Calculated properties

PET-OMat-S (machine-learned potential) run on La2CdCu (space group Amm2) (remark: without LO-TO splitting) finished: highest optical phonon frequency at Γ = 140 1/cm
r2SCAN run on Sr3CaSO3 (space group Amm2) finished: mean atomic volume = 19 A^3/atom
r2SCAN run on trigonal CsNaPH (space group P3m1, no. 156) finished: calculated minimum direct band gap = 1.622 eV
HISS+SOC run on orthorhombic Y2ZrP3 (space group Fmmm, no. 69) finished: near-Fermi-level density of states (DOS, window half-width ≈ 0.4 eV) = 0.216 states/eV per atom
SG4 run on triclinic PdAlTe4 (space group P-1, no. 2) finished: mean atomic volume = 25 A^3/atom
MACE-MPA-0+D3(BJ) (machine-learned potential) run on solid hydrogen peroxide (HO), pressurized to 8 GPa finished: mean atomic volume = 7 A^3/atom [expt.: HO (P41212) at ambient pressure: volume 8.24 Å³/atom (diffraction)]
B3PW91 run on monoclinic Cu2Al2SeS3 (space group C2, no. 5), +2% strain applied along the [010] axis finished: calculated minimum direct band gap = 3.123 eV, E_strain = 1.439 meV per atom, longitudinal stress in uniaxial tension (+) or compression (−) = 1.235 GPa
HSE06 run on monoclinic Nb2Mo4IrGa (space group Pm, no. 6) (remark: doubtful: it includes the strain energy of another functional's geometry) finished: formation energy per atom = -0.2 eV/atom
PBEsol run on triclinic Na2YAgI2Br4 (space group P1, no. 1) finished: speed of sound (shear waves, polycrystal) = 1.191 km/s, Θ_D (elastic) = 124.7 K
B1WC run on Ca2CdWO6 (space group R3) finished: calculated band gap E_g = 4.6 eV
HSE12 run on hexagonal LaPtZn (space group P63/mmc, no. 194) (remark: doubtful) finished: near-Fermi-level density of states (DOS, window half-width ≈ 0.2 eV) = 0.602 states/eV per atom
optB88-vdW run on cubic AuIn (space group Pm-3m, no. 221) finished: mean atomic volume = 22 A^3/atom